Computed values

According to a learned potential, Reuss's bound at 300 K, on a structure that the potential relaxed and DFT didn't, layered lithium chromite has a Reuss bulk modulus at 300 K by a learned potential of 128.2 GPa. Experimentally, it has a bulk modulus of 161 GPa (powder, 300 K, synchrotron X-ray diffraction in a diamond anvil cell with neon).